compound  symmetry  case  experimental value  theory  calculated band gap [eV]
tetragonal Ca2O6SnZr  I4/m  -  -  PBE0@PBE  6.72
tetragonal Ba2O6SnTi  P4/mmm  -  -  GLLB-SC  3.89
hexagonal NaNbS2  P63/mmc  -  -  DFT (PBEsol)  0.58
trigonal AgAu2In3  P3m1  -  -  DFT (PBEsol)  0.00
orthorhombic S4SeSn5  Immm  -2% biaxial strain in the (001) plane  SnS0.8Se0.2 (alloy, orthorhombic, Pnma): smallest direct gap 1.2 eV (film, UV-Vis transmission)  DFT-LDA  0.00
Hf2Zr2C3N  R3m  +3% uniaxial strain along [0001], other dimensions held  -  SCAN  0.00
β-germanium nitride  -  +1.6% uniaxial strain along [0001]  -  HSE06@PBE  3.20
MoTe2 (molybdenum ditelluride)  -  two-dimensional crystal, +1% biaxial strain in its plane  -  HSE06 hybrid DFT  1.70
BiSb5Se3Te6  -  two-dimensional crystal  -  PBE0@PBE  1.49
cubic RbCdF3 (rubidium cadmium fluoride)  Pm-3m  -2.25% biaxial strain in the (110) plane, other dimensions held  -  HSE06@PBE  5.10
tetragonal Co2IrNi  P4/mmm  at 8 GPa  -  DFT (PBEsol)  0.00
rock-salt LiBr  Fm-3m  -  band gap 7.95 eV (NaCl structure)  SCAN  5.87
alpha-molybdenum disilicide  -  +0.8% uniaxial strain along [110]  -  rSCAN  0.00
monoclinic In6S3Se2Te  Cm  -  -  HSE06@PBE  0.99
trigonal Bi2Te  P-3m1  -0.75% biaxial strain in the (0001) plane  -  DFT-LDA  0.00
WMo2S6  Cm  +3% biaxial strain in the (001) plane  -  GFN1-xTB (tight binding)  0.77
Mn3PtNi8  C2/m  -  -  DFT (PBEsol)  0.00
tetragonal BaLi2O7Ta2  I4/mmm  +1.5% uniaxial strain along [110], other dimensions held  -  PBE0@PBE  4.67
monoclinic S3Se5Sn4  Cm  +0.5% uniaxial strain along [100]  -  DFT (PBE)  0.40
zinc-blende aluminum phosphide  F-43m  +1.5% biaxial strain in the (001) plane  unstrained AlP (F-43m): band gap 2.45 eV (300 K)  HSE06 hybrid DFT  2.23
SnSiO4  Cmmm  -  -  DFT (PBE)  2.15
alpha-magnesium sulfate  -  -  -  HSE06@PBE  7.75
Sr3ReH7  P63/mmc  -  -  r2SCAN meta-GGA  0.99
tetragonal HfS8Ta2Zr  P422  on the lattice of HfZrTi2S8  -  DFT (PBEsol)  0.00